First-principles data

[DFT-PBEsol] zincblende CdS [No. 216], +2.4% uniaxial strain along [111]: volume = 25 Å³ per atom [observed: unstrained CdS (F-43m): volume 24.81 Å³/atom (diffraction)]
[PBEsol+D3] BeSe [No. 164]: calculated smallest direct gap = 4.029 eV [observed: BeSe (zincblende, F-43m): smallest direct gap 5.5 eV (direct gap at zone centre)]